DFT results

Task: estimate the PBE result for Sm$_{2}$S$_{2}$IBr (Pc) (remark: 4f moments left out).
Answer: magnetic moment 0.00 Bohr magnetons per atom

Q: What does r2SCAN+U give for CsCoO2 (Pnma)?
A: The theoretical density is 5.08 g/cm^3 and the decomposition energy ΔE$_{d}$ (compound minus competing phases) is 27 meV atom⁻¹.

Task: estimate the r2SCAN+rVV10 result for Fe$_{5}$Nb$_{2}$O$_{12}$ (iron niobium oxide) (R3).
Answer: decomposition energy ΔE$_{d}$ (compound minus competing phases) 43 meV atom⁻¹

Task: estimate the r2SCAN result for Pb5Fe2O7Cl2 (I4/mmm).
Answer: theoretical density 7.93 g/cm^3, decomposition energy ΔE$_{d}$ (compound minus competing phases) 53 meV atom⁻¹ and E$_{coh}$ per atom 4.26 eV/atom

Task: estimate the r2SCAN+rVV10 result for KCuTi$_{2}$Se$_{4}$ (potassium copper titanium selenide) (R-3m).
Answer: atomic volume 20.5 A^3/atom

Q: What does r2SCAN give for the Sc-Pd-Be compound ScPdBe (P6$_{3}$/mmc) (non-spin-polarized)?
A: The atomic volume is 15.5 A^3/atom.

Task: estimate the r2SCAN+U fit to orders, Monte Carlo result for thortveitite-type manganese pyrophosphate (transition: Néel).
Answer: Néel temperature T$_{N}$ from a fit to the energies of magnetic orderings 12 K
As measured, it has a Néel temperature of 14 K.

Q: What does r2SCAN give for AlNbN2 (P63mc)?
A: The theoretical density is 5.76 g/cm^3 and the E$_{coh}$ per atom is 6.14 eV/atom.

Q: What does r2SCAN+U give for BaLaFe$_{3}$O$_{7}$ (barium lanthanum iron oxide) (Cmm2)?
A: The μ₀M (noncollinearity allowed) is 0.00 T and the net magnetic moment per magnetic atom with unconstrained spin directions is 0.00 Bohr magnetons.

Task: estimate the r2SCAN+rVV10 result for CdTe$_{2}$ (cadmium telluride) (Pa-3).
Answer: atomic volume 30.8 A^3/atom

Task: estimate the r2SCAN+rVV10 result for magnesium selenide (MgSe) (I-43m).
Answer: formation energy from the elements -1.30 eV/atom
Experiment gives MgSe (rocksalt, Fm-3m) a formation enthalpy of -272.3 kJ/mol (298 K).

Task: estimate the RPBE result for TaRhP (tantalum rhodium phosphide) (Pnma) (compare: mixture).
Answer: GGA-RPBE atomic volume 14.51 A^3/atom and formation energy computed using the RPBE functional -0.765 eV/atom

Q: What does r2SCAN give for Sr$_{2}$MnReO$_{6}$ (strontium manganese rhenium oxide) (P2$_{1}$/c)?
A: The formation energy from the elements is -2.50 eV/atom.

Q: What does r2SCAN give for CrReB (chromium rhenium boride) (Ima2)?
A: The modulus of elasticity in shear is 189 GPa and the Young modulus is 464 GPa.

Q: What does r2SCAN give for Rb2NaScSb2 (P-4m2)?
A: The atomic volume is 36.1 A^3/atom.

Q: What does HSE06 give for VRuP (vanadium ruthenium phosphide) (Pnma)?
A: The calculated energy band gap is 0.00 eV.